Computed values

PBE predicts that orthorhombic MoHfP2 [Imm2] (-2.4% strain along the [001] axis, no transverse cell relaxation) has a mean NN distance of 2.491 Å, a minimum distance from Hf to its nearest neighbors of 2.567 Å and a longest center-to-vertex distance in the Hf coordination polyhedron of 2.587 Å. PBE gives monoclinic WHfO4 [P21] a formation energy of -2.52 eV atom⁻¹. PBE predicts that Si2GeSn [P3m1] has a DOS near E_F (about ±0.2 eV) of 0.105 states/eV per atom. revTPSS predicts that Cs2AgAsBr6 [P4/mmm] has a DOS near E_F (about ±0.2 eV) of 0.132 states/eV per atom. mBJ gives rhombohedral ordered PbS0.25Se0.25Te0.5 [R3m] (biaxial ε_∥ = +1%, (0001) plane) a calculated E_gap of 0.85 eV. GW (G0W0 from PBE) gives trigonal ordered In0.5Ga0.5S0.25Se0.75 [P3m1] (biaxial ε_∥ = -3%, (0001) plane) a calculated E_gap of 1.86 eV. LDA predicts that trigonal ordered Ge0.25Si0.75 [P3m1] has a calculated E_gap of 0.39 eV. PBEsol gives rhombohedral ordered Mg0.2Zn0.8O [R3m] a formation energy of -1.70 eV atom⁻¹. PBE+D3(BJ) gives trigonal Mg2SrP2 [P-3m1] (in the SrMg2As2 lattice) an effective mass of electrons of 0.38 m_0. r²SCANh predicts that trigonal Ga2InSc3N6 [P3m1] (biaxial ε_∥ = -2.4%, (0001) plane) has a calculated minimum direct band gap of 2.492 eV. PBE predicts that orthorhombic ordered AgIn0.5Ga0.5Te2 [Ama2] (biaxial ε_∥ = +2%, (001) plane) has a longest center-to-vertex distance in the Te coordination polyhedron of 3.000 Å and an ε_⊥ (normal to the (001) plane) of -2.733 %. MACE-MPA-0 (machine-learned potential) predicts that HfTi2VO8 [Pmmm] has a B_0 of 207 GPa. r²SCAN+rVV10 predicts that trigonal NbHf2N3 [P-3m1] has a DOS near E_F (about ±0.2 eV) of 0.310 states/eV per atom. PBEsol gives trigonal ZnCdEuP2 [P3m1] (biaxial ε_∥ = +3%, (11-20) plane) an ε_⊥ (normal to the (11-20) plane) of -1.849 %. PBE gives CoRhAl2 [P4/mmm] a DOS near E_F (about ±0.2 eV) of 0.360 states/eV per atom, a mean Fermi speed of 3.506 10⁵ m/s, a DOS spin polarization near E_F of 25.05 % and a maximum spin magnetic moment on a single atom of 0.289 μB. PBE gives Zr2GeSiO8 [I-4] (+3% biaxial strain in the (110) plane) a cell length c of 10.98 Å, a theoretical density of 5.258 g/cm³, a mean NN distance of 1.803 Å, a minimum distance from Si to its nearest neighbors of 1.673 Å, a longest center-to-vertex distance in the Si coordination polyhedron of 1.695 Å and an ε_⊥ (normal to the (110) plane) of -2.138 %. r2SCAN gives monoclinic Nb2Ta2HfC5 [Cm] ((001)-plane biaxial strain: +1.6%, cell clamped out of plane) a DOS near E_F (about ±0.2 eV) of 0.312 states/eV per atom. PET-OMat-S (machine-learned potential) predicts that tetragonal Al3ZnPt12 [P4/mmm] has a G_Hill of 69.97 GPa, an aggregate Young's modulus Y (VRH) of 188.7 GPa, a C11 of 267.3 GPa, a C12 of 175.0 GPa, a C13 of 177.5 GPa and a C33 of 267.9 GPa. PBE+D3(BJ) predicts that monoclinic BiSbSe2Te [P2/m] has a hole eff. mass (directional harmonic avg.) of 0.122 m_0. PBE predicts that tetragonal NiPtZr2Ge2 [P-4m2] has a calculated E_gap of 0.40 eV. PBE predicts that monoclinic NbYO4 [P2/c] (remark: doubtful: it includes the strain energy of another functional's geometry) has a formation energy of -3.09 eV atom⁻¹. PBE predicts that tetragonal ordered In0.75Ga0.25Te [I422] has a mean atomic volume of 32.0 A^3/atom. rigid-ion Morse (force field) predicts that rhombohedral AlScO3 [R3c] (2 GPa) has a mean atomic volume of 9.9 A^3/atom. Experimentally, AlScO3 (Pnma) at ambient pressure has a volume of 9.30 Å³/atom (283 K, diffraction). r2SCAN predicts that cubic antiperovskite AgCu3N (remark: doubtful) has a DOS near E_F (about ±0.4 eV) of 0.308 states/eV per atom.